PBEsol predicts that trigonal Ge5Sn in P-3m1, trigonal (remark: doubtful; metallic, and in good metals electrons carry most of the heat; the lattice part leaves out scattering by electrons, so may be too high) has a c-axis component of the lattice thermal conductivity tensor at 300 K of 12.78 W/(m K).

PBEsol predicts that hexagonal LiO in P63/mmc (-0.5% uniaxial strain along [11-20]) (remark: doubtful) has a c-axis component of the lattice thermal conductivity tensor at 300 K of 4.984 W/(m K).

PBEsol predicts that rhombohedral BiAlO3 in R3c, rhombohedral (remark: doubtful: two programs disagree under PBEsol) has a c-axis component of the lattice thermal conductivity tensor at 300 K of 5.116 W/(m K).

r2SCAN predicts that trigonal InAl5As6 (indium aluminum arsenide) in P3m1, trigonal (remark: doubtful) has a c-axis component of the lattice thermal conductivity tensor at 300 K of 14.50 W/(m K).

r2SCAN predicts that tetragonal SiS2 in I-42d, tetragonal (remark: doubtful: two programs disagree under PBEsol) has a c-axis component of the lattice thermal conductivity tensor at 300 K of 17.65 W/(m K).

PBEsol predicts that Ga4Al2As5Sb in P3m1 (remark: doubtful) has a c-axis component of the lattice thermal conductivity tensor at 300 K of 14.58 W/(m K).

PBEsol predicts that trigonal Sc3Al2GaN6 (scandium aluminum gallium nitride) in P3m1, trigonal (remark: doubtful: two programs disagree under PBEsol) has a c-axis component of the lattice thermal conductivity tensor at 300 K of 20.73 W/(m K).

rev-vdW-DF2 predicts that trigonal ordered Hf0.5Zr0.5S2 in P-3m1, trigonal (SL with (m, n) = (1, 1)) (remark: doubtful: two programs disagree under rev-vdW-DF2) has a c-axis component of the lattice thermal conductivity tensor at 300 K of 1.639 W/(m K).

PBEsol gives tetragonal LaBi2O4Br in P4/mmm, tetragonal (remark: doubtful) a c-axis component of the lattice thermal conductivity tensor at 300 K of 1.093 W/(m K).

r2SCAN predicts that rhombohedral Al7P4Sb3 in R3m, rhombohedral (remark: doubtful) has a c-axis component of the lattice thermal conductivity tensor at 300 K of 12.46 W/(m K).

PBEsol predicts that anatase-type ZrO2 in I4_1/amd, tetragonal (+2.4% equibiaxial strain in (110)) (remark: doubtful: two programs disagree under PBEsol) has a c-axis component of the lattice thermal conductivity tensor at 300 K of 7.628 W/(m K). As measured, unstrained ZrO2 (cubic, Fm-3m) has a thermal conductivity of 2.09 W/(m K) (ceramic, approximate).

PBEsol predicts that Cu2GaAlS4 in I-42m (remark: doubtful) has a c-axis component of the lattice thermal conductivity tensor at 300 K of 10.73 W/(m K).

PBEsol gives CdHgTe2 in P-4m2 (3 + 3 superlattice) (remark: doubtful) a c-axis component of the lattice thermal conductivity tensor at 300 K of 1.362 W/(m K).

PBEsol gives delafossite YCuO2 in R-3m, rhombohedral (remark: doubtful) a c-axis component of the lattice thermal conductivity tensor at 300 K of 17.65 W/(m K).

rev-vdW-DF2 predicts that r-BN in R3m (at 1.5 GPa) (remark: doubtful: two programs disagree under rev-vdW-DF2) has a c-axis component of the lattice thermal conductivity tensor at 300 K of 12.59 W/(m K). Experiment gives BN (hexagonal, P63/mmc) at ambient pressure a thermal conductivity of 3 W/(m K) (along c, approximate value).

r2SCAN predicts that MgZrN2 in R-3m (-3% biaxial strain in the (0001) plane) (remark: doubtful: two programs disagree under PBEsol) has a c-axis component of the lattice thermal conductivity tensor at 300 K of 17.35 W/(m K).

r2SCAN predicts that hexagonal MgCN2 in P6_3/mmc, hexagonal (applied [1-100]–[11-20] shear of +1.5%) (remark: doubtful) has a c-axis component of the lattice thermal conductivity tensor at 300 K of 20.58 W/(m K).

PBEsol gives Ga2AlAs3 in I-4m2 (at 0.5 GPa) (remark: doubtful: two programs disagree under PBEsol) a c-axis component of the lattice thermal conductivity tensor at 300 K of 25.78 W/(m K).

PBEsol gives trigonal ordered Hg0.125Zn0.875S0.75Te0.25 in P3m1, trigonal (+2% equibiaxial strain in (0001)) (remark: doubtful) a c-axis component of the lattice thermal conductivity tensor at 300 K of 2.120 W/(m K).

r2SCAN predicts that rhombohedral CdAl4As4Te in R3m, rhombohedral (remark: doubtful) has a c-axis component of the lattice thermal conductivity tensor at 300 K of 3.602 W/(m K).

PBEsol predicts that hexagonal ordered AgGa0.5Al0.5O2 in P-6m2, hexagonal (remark: doubtful) has a c-axis component of the lattice thermal conductivity tensor at 300 K of 20.69 W/(m K).

PBEsol predicts that rhombohedral ordered In0.25Al0.75As0.25Sb0.75 in R3m, rhombohedral (remark: doubtful) has a c-axis component of the lattice thermal conductivity tensor at 300 K of 5.990 W/(m K).

PBEsol gives CdZn7S8 in P3m1 (remark: doubtful) a c-axis component of the lattice thermal conductivity tensor at 300 K of 10.39 W/(m K).

r2SCAN+D3(BJ) predicts that BeTe in P-3m1 (remark: doubtful: two programs disagree under rev-vdW-DF2) has a c-axis component of the lattice thermal conductivity tensor at 300 K of 2.090 W/(m K).

PBEsol predicts that B4CO4 in I-4 (remark: doubtful: two programs disagree under PBEsol) has a c-axis component of the lattice thermal conductivity tensor at 300 K of 148.2 W/(m K).

r2SCAN gives ZnO (zinc oxide) a c-axis component of the lattice thermal conductivity tensor at 300 K of 52.98 W/(m K). Experimentally, ZnO (P63mc) has a thermal conductivity of 55 W/(m K) (along c, 295 K, time-domain thermoreflectance).

r2SCAN gives tetragonal GeSi2 in I4_1/amd, tetragonal (under uniaxial strain of +2% in the [100] direction) (remark: doubtful: two programs disagree under PBEsol) a c-axis component of the lattice thermal conductivity tensor at 300 K of 46.57 W/(m K).

PBEsol gives tetragonal BaMgSbF in P4/nmm, tetragonal (remark: doubtful) a c-axis component of the lattice thermal conductivity tensor at 300 K of 2.510 W/(m K).

r2SCAN predicts that rhombohedral ordered In0.2Al0.8P0.4As0.6 in R3m, rhombohedral (remark: doubtful) has a c-axis component of the lattice thermal conductivity tensor at 300 K of 10.43 W/(m K).

r2SCAN predicts that tetragonal AlBN2 in P-4m2, tetragonal (under 7.5 GPa pressure) (remark: doubtful: two programs disagree under PBEsol) has a c-axis component of the lattice thermal conductivity tensor at 300 K of 108.4 W/(m K).

PBEsol predicts that rhombohedral Zr4Pt3NiGe4 (zirconium platinum nickel germanide) in R3m, rhombohedral (remark: doubtful) has a c-axis component of the lattice thermal conductivity tensor at 300 K of 6.919 W/(m K).

r2SCAN predicts that rhombohedral ordered Mg0.4Zn0.6Se in R3m, rhombohedral (remark: doubtful) has a c-axis component of the lattice thermal conductivity tensor at 300 K of 9.124 W/(m K).